We ran DFT-r2SCAN on orthorhombic CuGeAsTe (Pca21, no. 29) and found that its atomic volume is 24.3 Å^3/atom.

We ran DFT-r2SCAN on Y2TiN (Immm) (no spin) and found that its atomic volume is 21.1 Å^3/atom.

We ran DFT-r2SCAN on hexagonal Ir3Mo (P63/mmc, no. 194) and found that its atomic volume is 14.4 Å^3/atom. In the lab, it shows a volume of 14.29 Å³/atom (diffraction).

We ran DFT-HSE06 on CuAu-ordered copper gallium telluride and found that its atomic volume is 27.6 Å^3/atom.